DFT results

byströmite (magnesium antimonate), temperature: 300, grain: 50, mass of: Mg, mass: 65.4; Boltzmann equation in r²SCAN, with Mg's mass set to 65.4; wave-like tunneling fraction of the lattice thermal conductivity at 300 K from the Boltzmann transport equation in r2SCAN with the mass of one element altered 1.05 %; four-phonon contribution to the total scattering rate of heat-carrying phonons at 300 K with one element's mass modified (BTE, r2SCAN) 3.1 %; phonon MFP at 50% κ_L accumulation at 300 K from the r2SCAN BTE with the atomic mass of one element modified 102.7 nm; r2SCAN phonon thermal conductivity in the a direction at 300 K from Boltzmann transport theory with one element's mass artificially altered 29.38 W/(m·K); b-axis lattice thermal conductivity at 300 K (BTE, r2SCAN) with the atomic mass of one element changed 29.38 W/(m·K); phonon thermal conductivity in the c direction at 300 K from the BTE with r2SCAN force constants and one element assigned a different mass 34.86 W/(m·K)
Sc4IrIn3 in P4/mmm, (103) surface; r²SCAN+rVV10; work function Φ 3.82 eV
Ti5Ir3 in P4/mmm, (111) surface; DFT-r2SCAN; specific surface energy 2.20 J m⁻²
(210) hafnium diarsenide surface in Pnma; r²SCAN+rVV10; specific surface energy 1.20 J m⁻²
Y3RuCu2 in P4/mmm; DFT-r2SCAN; line resistivity at 8 nm linewidth and 300 K (square cross-section, r2SCAN with any spin-orbit coupling correction) 28.0 uOhm cm; electron Drude lifetime τ_D at T = 300 K from r2SCAN, with spin–orbit correction if any 11.9 fs; phonon contribution to the electrical resistivity at 77 K (Ziman formula) 3.61 uOhm cm; plasma energy ħω_p calculated with r2SCAN, including any SOC shift 4.68 eV; relative increase in electron-phonon resistivity with temperature at 300 K in r²SCAN (spin-orbit correction included, if any) 0.348 % per K; maximum-to-minimum directional resistivity ratio from r2SCAN with any spin-orbit coupling correction 1.09
AgCu2PS4 in Pmn21; DFT-r2SCAN; r2SCAN-BTE κ_l ∥ a at 300 K 1.27 W/(m·K); κ_ph(300 K) parallel to b from the Peierls–Boltzmann equation at the r²SCAN level 1.14 W/(m·K); phonon thermal conductivity along the c axis at 300 K from r2SCAN Boltzmann transport calculations 1.33 W/(m·K); MFP below which phonons contribute 50% of κ_lat at 300 K (r²SCAN, BTE) 67.2 nm; isotropic average of the lattice thermal conductivity tensor at 300 K without isotopic disorder (phonon Boltzmann equation, r2SCAN meta-GGA) 1.25 W/(m·K); four-phonon scattering rate of heat-carrying phonons normalized to their total rate at 300 K (Boltzmann equation, r2SCAN functional) 20.8 %
(100) Fe₁₁Co₅ surface in P4/mmm; DFT-r2SCAN; specific surface energy 2.84 J m⁻²
Rb₂LiNbS₄ in Fddd; DFT-HSE06; theoretical bandgap energy 3.28 eV
monoclinic zinc molybdate; DFT-HSE06; theoretical direct band gap 3.55 eV; theoretical E_g^SOC 3.55 eV; vs experiment: optical gap 3.17 eV (at an unstated temperature, by optical absorption, on a powder of microcrystals), band gap 3.22 eV (wolframite)
ordered Hf₀.₅Zr₀.₅Mo₂ in F4̄3m; the Boltzmann equation for a metal (on r²SCAN's electron-phonon coupling, with PBEsol's spin-orbit correction); electron MFP at 300 K (r²SCAN, incl. SOC correction if any) 10.4 nm; intrinsic (phonon-limited) resistivity ρ at 300 K 12.80 uOhm cm; line resistivity at 8 nm linewidth and 300 K (square cross-section, r2SCAN with any spin-orbit coupling correction) 28.8 uOhm cm; electron Drude lifetime τ_D at T = 300 K from r2SCAN, with spin–orbit correction if any 14.8 fs; maximum-to-minimum directional resistivity ratio from r2SCAN with any spin-orbit coupling correction 1.00; electrical resistivity due to phonon scattering at 300 K in the direction of highest conductivity (r²SCAN plus any spin-orbit coupling correction) 12.80 uOhm cm
NaAgPdSe₂ in C2/m; DFT-HSE06; theoretical bandgap energy 1.39 eV
(211) Sc₂BiTe surface in Pbcm; DFT-r2SCAN; work function Φ 2.85 eV
NaSrP in P6̄2m; a thermal average over PBEsol's bands (fitted to HSE06's); HSE06 conductivity effective mass of electrons 0.235 m_0
(011) calcium thiogallate surface in Fddd; DFT-r2SCAN; specific surface energy 0.46 J m⁻²
Y₄ZnSe₃ in I4/mmm; DFT-r2SCAN; magnetic moment 0.00 μB per atom
(131) Dy₃MgIn surface in Cmcm; DFT-r2SCAN; specific surface energy 1.12 J m⁻²
Cu₂HgSnTeS₃ in Cm; DFT-r2SCAN; MFP below which phonons contribute 50% of κ_lat at 300 K (r²SCAN, BTE) 54.9 nm; 4-phonon to total scattering rate ratio τ_4ph⁻¹/τ_tot⁻¹ for heat-carrying modes at 300 K (r2SCAN) 28.1 %
Ag₂ZnGeTe₄ in I4̄; r²SCAN+rVV10; heat of formation -0.18 eV atom⁻¹
Bi₃Se₄ in R3̄m; r²SCAN+rVV10, harmonic; lowest cell-doubling phonon frequency (r2SCAN, negative if imaginary) 16 cm-1; frequency of the top phonon branch at Γ at the r2SCAN level, ignoring LO-TO splitting 159 cm-1; softest optical mode frequency at the Γ point (r2SCAN, negative for an unstable mode) 32 cm-1; centre of gravity of the r²SCAN vibrational density of states 91 cm-1; zero-point energy (ZPE) calculated with r2SCAN 16.9 meV per atom; r2SCAN ratio of the top to the bottom of the first phonon gap (1 if gapless) 1
Hg₂CdSe₃ in Cc; DFT-r2SCAN (remark: without scattering by electrons); r2SCAN-BTE κ_l ∥ a at 300 K 0.50 W/(m·K); κ_ph(300 K) parallel to b from the Peierls–Boltzmann equation at the r²SCAN level 0.44 W/(m·K); phonon thermal conductivity along the c axis at 300 K from r2SCAN Boltzmann transport calculations 0.50 W/(m·K); isotropic average of the lattice thermal conductivity tensor at 300 K without isotopic disorder (phonon Boltzmann equation, r2SCAN meta-GGA) 0.48 W/(m·K); r2SCAN-BTE phonon thermal conductivity at 300 K, maximised over all directions 0.50 W/(m·K)
BaSrY4O8 in Pmc21; HSE06, of the electrons alone, at long wavelengths; optical birefringence 0.034; refractive index n 1.934
AgZnGaS₃ in I4̄2d; DFT-r2SCAN; crystal density 4.51 g/cm3; ΔE vs. competing phases 17 meV per atom; cohesive energy 3.41 eV atom⁻¹
Ca₃Sn₂O₇ in Cmc2₁; r²SCANh; heat of formation -2.61 eV atom⁻¹
Mg₂Cd₃TeS₄ in Cm; r²SCAN+rVV10; bulk modulus 56 GPa
CdZn4Se4S in Imm2; AMSET without the carriers' screening of phonons (r²SCAN's bands fitted to HSE06's, with spin-orbit coupling); μ_n at 900 K from AMSET 76 cm2/V·s; n-type PF_max at 900 K calculated with AMSET 4.8 μW/(cm K²); n-type Seebeck coefficient S (10¹⁹ cm⁻³, 900 K, AMSET) -206 μV K⁻¹; maximum figure of merit zT under electron doping at 900 K using an assumed lattice thermal conductivity 0.34; electron drift mobility along the second-best axis at T = 900 K from AMSET 76 cm2/V·s; electron POP scattering rate at 900 K (undoped crystal) 131.6 per ps
ZrSBr in Pmmn; DFT-r2SCAN; energy of the first peak relative to the first inflection point 2.8 eV
Ti₃NbC₄ in Pm3̄m, spin-orbit: if heavy; phonons alone in r²SCAN, at 300 K; r2SCAN electron-phonon resistivity at 300 K, SOC-corrected where applicable 15.95 uOhm cm; electron MFP at 300 K (r²SCAN, incl. SOC correction if any) 8.7 nm
TaPd₅ in Cmmm; DFT-r2SCAN; a* minus b* in the CIE L*a*b* colour space 5.7
InHf₃N₂ in P6̄m2; DFT-r2SCAN; root mean square Fermi velocity 3.69 10⁵ m/s; plasma frequency along the a axis 3.37 eV; Drude plasma frequency for E ∥ b 3.37 eV; ω_p (E ∥ c) 3.01 eV
La4Sn2O in I4/mmm; DFT-r2SCAN; magnetic moment 0.22 μB per atom
Li₄CoMn₃(PO₄)₄ in Pm; r²SCAN+U, with HSE06's ε∞; ε_s 9.0
CuIn₃P₂S₂ in P4̄m2; Boltzmann equation in r²SCAN; relative coherence contribution to the lattice thermal conductivity at 300 K (BTE, r2SCAN) 1.14 %; max-to-min anisotropy ratio of the phonon thermal conductivity at 300 K from r²SCAN BTE calculations 1.32; minimum principal component of κ_ph(300 K) from the BTE at the r²SCAN level 6.64 W/(m·K); mean phonon Γ/ω at 300 K (r2SCAN BTE) 1.67 %; κ_l,avg at T = 300 K (r²SCAN) 8.06 W/(m·K)